DFT results

cubic YCl (Pm$\bar{3}$m); DFT (LDA); calculated band gap 0.00 eV
monoclinic Mg$_2$SiO$_4$ (C2/m), at p = 7.5 GPa; DFT-r2SCAN; density 3.341 g/cm³; mean distance to the nearest neighbour 1.752 Å; shortest distance from Mg to another atom 1.978 Å; vs experimental value: Mg2SiO4 (forsterite, Pnma) at ambient pressure: density = 3.22 g/cm³ (specific gravity)
WZr2TiSi4 (Pm); DFT-r2SCAN; density of states within about 0.2 eV of the Fermi level 0.511 states/eV per atom
CuAu-ordered Ga$_{0.5}$Al$_{0.5}$N, +1.5% [001] uniaxial strain; DFT-PBE; mean transverse strain -0.500 %
trigonal GaAl$_2$PAs$_2$ (P3m1), +0.75% equibiaxial strain in (0001); optB88-vdW; calculated smallest direct gap 0.964 eV
orthorhombic ZnGeN$_2$, +2% biaxial strain in (001), no Poisson relaxation; DFT-PBE; mean electron mass 0.15 m_e
hexagonal ordered In$_{0.5}$Ga$_{0.5}$S (P$\bar{6}$m2); PBE+D3(BJ) (remark: without LO-TO splitting); top optical phonon 333 cm-1
KScTi2O6 (P4/mmm); DFT-PBE; lowest optical phonon at the zone centre (negative if imaginary) -264.4 cm⁻¹
tetragonal TiWN$_2$ (P4/mmm); DFT-PBE; energy of formation -0.78 eV/atom
half-Heusler MgCuSb (F$\bar{4}$3m), -0.75% equibiaxial strain in (001); DFT-PBEsol; volume 19.4 Å³/atom; vs experimental value: unstrained MgCuSb (F-43m): volume = 19.55 Å³/atom (diffraction)
monoclinic NiCdZn$_2$O$_4$ (Cm); DFT-PBE; density 5.719 g/cm³; mean distance to the nearest neighbour 2.011 Å; lattice constant a 12.24 Å; lattice constant b 3.359 Å; lattice constant c 5.865 Å; β of the conventional cell 118.2 °
Cs2PbSnCl6 (P4/mmm), +1.8% shear strain between [110] and [001]; DFT-PBEsol; mean distance to the nearest neighbour 2.996 Å; shortest distance from Cs to its first shell of neighbours 3.886 Å; longest distance from Cs to its first shell of neighbours 3.999 Å
SnGeTe2 (R-3m); GLLB-SC; calculated smallest direct gap 0.506 eV
galena (PbS) (Fm$\bar{3}$m), +1.5% [001] uniaxial strain; PET-OMat-S (machine-learned potential); lowest optical phonon at the zone centre (negative if imaginary) -36.53 cm⁻¹
tetragonal GdRhC$_2$ (P4$_1$); PBE+U; volume 14.2 Å³/atom
trigonal WMoS$_2$Te$_2$ (P3m1); PBE+D3(BJ); energy of formation -0.53 eV/atom
Fe3Pt2Co3 (P-4m2), -0.5% biaxial strain in the (001) plane; DFT-PBEsol; density of states within about 0.2 eV of the Fermi level 0.986 states/eV per atom; spin polarisation near the Fermi level -56.60 %; largest spin moment on one atom 2.703 μB
trigonal Be$_2$Cd$_2$HgSe$_5$ (P3m1); PET-MAD-S 1.6 (machine-learned potential); elastic constant C44 16.61 GPa
rhombohedral TeO$_3$ (R$\bar{3}$c), -4.5% equibiaxial strain in (0001); SevenNet-0 (machine-learned potential); energy relative to the unstrained cell 18.86 meV/atom; mean in-plane stress, positive in tension -6.413 GPa
monoclinic Co$_3$Ni$_3$Sn$_4$S$_4$ (Cm), +1.6% biaxial strain in (001), no Poisson relaxation; DFT-PBEsol; density of states within about 0.4 eV of the Fermi level 0.658 states/eV per atom; energy relative to the unstrained cell 5.723 meV/atom; mean in-plane stress, positive in tension 3.510 GPa
monoclinic BaLaBiCl$_8$ (C2); vdW-DF-C09 (remark: doubtful); mean electron mass 1.05 m_e
tetragonal CsPbBr$_2$Cl (P4/mmm), -1.6% equibiaxial strain in (100); DFT-r2SCAN; lattice constant c 5.568 Å; density 4.554 g/cm³; mean distance to the nearest neighbour 3.106 Å; shortest distance from Cl to its first shell of neighbours 2.784 Å; longest distance from Cl to its first shell of neighbours 2.784 Å; strain normal to the (100) plane 0.459 %
hexagonal ScN (P6$_3$/mmc), +1.5% equibiaxial strain in (0001); optB88-vdW; hole mass (harmonic mean over directions) 0.355 m_e; energy relative to the unstrained cell 6.147 meV/atom; mean in-plane stress, positive in tension 4.713 GPa
CoNiGeSi (P21/m), +0.75% uniaxial strain along [001]; MACE-MPA-0 (machine-learned potential); energy relative to the unstrained cell 0.259 meV/atom; uniaxial stress, positive in tension 0.896 GPa
CaF2-type CoSi$_2$, -0.8% equibiaxial strain in (110); DFT (LDA); lowest optical phonon at the zone centre (negative if imaginary) 344.6 cm⁻¹
hexagonal ordered Hg$_{0.5}$Mg$_{0.5}$Te (P6$_3$mc); DFT-PBE; energy of formation -0.51 eV/atom
ScBN2 (P4/mmm), at 6 GPa; DFT-PBEsol; lowest optical phonon at the zone centre (negative if imaginary) -746.8 cm⁻¹
monoclinic GeSi$_2$O$_6$ (C2), +1.5% biaxial strain in (001), no Poisson relaxation; rigid-ion Morse (force field); energy relative to the unstrained cell 1.381 meV/atom; mean in-plane stress, positive in tension 1.053 GPa
ZrTe2 (P-3m1), +1.5% biaxial strain in the (0001) plane, other dimensions held; DFT (LDA); lowest optical phonon at the zone centre (negative if imaginary) 103.3 cm⁻¹
tetragonal In$_2$AlPSb$_2$ (I$\bar{4}$m2); DFT-PBEsol; calculated smallest direct gap 0.198 eV
RuBC (P-6m2), on the lattice of CoBC; DFT-PBEsol; density of states within about 0.2 eV of the Fermi level 0.800 states/eV per atom
NiSi2 (Fm-3m); r²SCAN+rVV10; volume 12.9 Å³/atom; vs experimental value: volume = 13.17 Å³/atom (diffraction)